DFT results

## Ta3As2O10F (C2)
r²SCAN+rVV10 results
shear modulus: 40 GPa
Young's modulus: 98 GPa

## LaPdSn (P-62m)
r²SCAN results
shear modulus: 41 GPa
Young's modulus: 106 GPa

## LiYZn2Si2 (P-3m1)
r²SCAN results
shear modulus: 55.7 GPa
Young's modulus: 135 GPa

## LiPt2 (P63/mmc)
r²SCAN results
shear modulus: 26 GPa
Young's modulus: 72 GPa

## Sc2ZnSi2 (P4/mbm)
r²SCAN results
shear modulus: 73 GPa
Young's modulus: 177 GPa

## ErTi2B6 (P6/mmm)
PBE results
shear modulus: 227.9 GPa
Young's modulus: 509 GPa

## Er2Si2O7 (C2/m)
PBE results
shear modulus: 64 GPa
Young's modulus: 166 GPa
experiment: Young's modulus 182 GPa (beta (type C), ceramic, 300 K, nanoindentation)

## GdAu (Cmcm)
r²SCAN results
shear modulus: 24 GPa
Young's modulus: 65 GPa

## TaV2 Laves phase (Fd-3m)
PBE results
shear modulus: 34 GPa
Young's modulus: 97 GPa
experiment: shear modulus 47.8 GPa (10 K, resonant ultrasound spectroscopy); TaV2 (alloy, Im-3m): Young's modulus 143.8 GPa (295 K, resonant ultrasound spectroscopy)

## HfCrSi (Pnma), no spin
r²SCAN results
shear modulus: 109 GPa
Young's modulus: 274 GPa

## B19 WIr
r²SCAN results
shear modulus: 195 GPa
Young's modulus: 496 GPa

## GdAg3 (I4/mmm)
r²SCAN results
shear modulus: 17.4 GPa
Young's modulus: 49 GPa

## LiBeSb (P6_3mc)
r²SCAN results
shear modulus: 50.6 GPa
Young's modulus: 118 GPa

## rock-salt NaBr (Fm-3m)
PBE results
shear modulus: 11.3 GPa
Young's modulus: 28 GPa
experiment: shear modulus 11.4 GPa, Young's modulus 29 GPa

## MgB2O4 (C2/c)
r²SCAN results
shear modulus: 102 GPa
Young's modulus: 253 GPa

## MgTi2Rh5Pd4 (Pmm2)
r²SCAN results
shear modulus: 94 GPa
Young's modulus: 243 GPa

## ordered LiZr0.5Ti0.5O2 (I-4m2)
r²SCAN results
shear modulus: 109 GPa
Young's modulus: 266 GPa

## NaMg2Zn2Sb3 (R-3m)
r²SCAN+rVV10 results
shear modulus: 23 GPa
Young's modulus: 56 GPa

## Na2BeCl4 (Fddd)
r²SCAN results
shear modulus: 11 GPa
Young's modulus: 28 GPa

## VPdBe (Pnma)
r²SCAN results
shear modulus: 66 GPa
Young's modulus: 176 GPa

## BaAg4TeSe2 (Cmcm)
r²SCAN+rVV10 results
shear modulus: 12 GPa
Young's modulus: 34 GPa

## HfPt5Zn2 (I4/mmm)
r²SCAN results
shear modulus: 85 GPa
Young's modulus: 226 GPa

## Na2GeS3 (Cmc2_1)
r²SCAN+rVV10 results
shear modulus: 11 GPa
Young's modulus: 29 GPa

## Ti3Ta5V16 (P-43m)
r²SCAN results
shear modulus: 21 GPa
Young's modulus: 60 GPa